DFT results

zinc-blende InP in F-43m, +2% uniaxial strain along [111], other dimensions held by PET-OMat-S+D3(BJ) (machine-learned potential) → min. optical phonon freq. at Γ (imag. as negative) 286.6 cm-1
wurtzite ZnSe by r²SCAN+D3(BJ) → ΔH<sub>f</sub> -0.83 eV/atom; vs experimental value: ZnSe (F-43m): formation enthalpy -163.2 kJ/mol (298 K)
NaCl-type LiBr, at a pressure of 15 GPa by LDA → theoretical minimum direct energy gap 5.946 eV; vs experimental value: LiBr (Fm-3m) at ambient pressure: optical gap 7.2 eV (lowest absorption peak)
Cs<sub>2</sub>PdC<sub>2</sub> in P-3m1, trigonal by GGA-PBEsol → mass per unit volume 4.639 g cm⁻³, mean nearest-neighbour (NN) spacing 2.216 Å, a 5.589 Å, unit-cell parameter c 5.243 Å, mean distance between the cesium site and the 12 closest atoms 3.631 Å; vs experimental value: a = 5.633 Å (X-ray powder diffraction)
antifluorite Li<sub>2</sub>Te by PET-OMat-S (machine-learned potential) → κ<sub>l</sub>,avg (300 K) 6.948 W/(m·K), κ<sub>l</sub>,avg (300 K, no isotope scattering) 7.429 W/(m·K)
CsCl-type CsBr in Pm-3m, cubic, at a pressure of 2 GPa by GGA-PBEsol → bulk elastic modulus 26 GPa; vs experimental value: CsBr (Pm-3m) at ambient pressure: bulk modulus 15.8 GPa (295 K, average of room-temperature measurements in Landolt-Börnstein)
AlB2-type ScB<sub>2</sub> by WC → DOS near E<sub>F</sub> (about ±0.2 eV) 0.307 states/eV per atom, mean Fermi velocity ⟨v<sub>F</sub>⟩ 6.032 10⁵ m/s
TaWSi in P3m1 by r²SCAN → DOS near E<sub>F</sub> (about ±0.2 eV) 0.496 states/eV per atom, mean Fermi velocity ⟨v<sub>F</sub>⟩ 5.962 10⁵ m/s, isotropically averaged Drude plasma energy 5.434 eV, bare in-plane plasma frequency ω<sub>p</sub>,ab 5.311 eV, ω<sub>p</sub> ∥ c 5.674 eV, product of resistivity and electron mean free path, averaged over directions 10.53 10⁻¹⁶ Ω m²